Simulation summary

Formula	Space group	Functional	Result	lab value
Li2VO2	P-3m1	r2SCAN	largest atomic magnetic moment 2.15 Bohr magnetons; saturation magnetization 0.00 T; E(lowest non-FM order) − E(FM) -219 meV per magnetic atom	-
La2O2(C4O4)	C2/m	r²SCAN+rVV10	heat of formation -1.96 eV per atom	-
alpha-NaOH	Cmcm	PBE0	mean atomic volume 11.0 Å³/atom	NaOH (P21/m): volume 10.98 Å³/atom (diffraction)
Tl3Sb	Fm-3m	r2SCAN	net magnetization 0.00 μB per atom	-
Sr2CdSi2O7	P-421m	r2SCAN	net magnetization 0.00 μB per atom	-
ThCoSi3	I4mm	r2SCAN	mass density 7.63 g/cm³; energy relative to competing phases -19 meV/atom; cohesive energy 5.57 eV per atom; density of states at the Fermi energy 0.31 per eV per atom	-
LaMg3NiIn	Cmcm	r2SCAN	mass density 4.72 g/cm³; energy relative to competing phases 68 meV/atom; cohesive energy 2.95 eV per atom; density of states at the Fermi energy 0.72 per eV per atom	-
TlIn5S6	P2_1/m	r²SCAN+rVV10	mean atomic volume 25.1 Å³/atom	-
NaZr2N3	Immm	PBEsol	calculated band gap 0.82 eV	-
BaCuSb	P6_3/mmc	r2SCAN	mass density 6.11 g/cm³; energy relative to competing phases -19 meV/atom; cohesive energy 3.67 eV per atom; density of states at the Fermi energy 0.05 per eV per atom	-
Th4PdAg	I422	r2SCAN	smallest principal value of the phonon-limited resistivity tensor at 300 K 46.00 micro-ohm cm	-
CsSbO(OH)4	P-1	HSE06	ε(0) 6.6	-
LiBTe2	I-42d	r2SCAN	net magnetization 0.00 μB per atom	-
BaPtSi	P213	r2SCAN	mean atomic volume 24.8 Å³/atom	-
LiPtIn2	Fm-3m	r2SCAN	minimum principal-axis plasma energy ħω_p,min 7.24 eV; total solar absorptance of a smooth, flat surface 35 %; localized surface plasmon resonance quality factor −ε_1/ε_2 at 633 nm 0.00; reflectivity R(λ = 633 nm) 38 %	-
Ba5O4(O2)	Cm	r2SCAN	heat of formation -2.57 eV per atom	-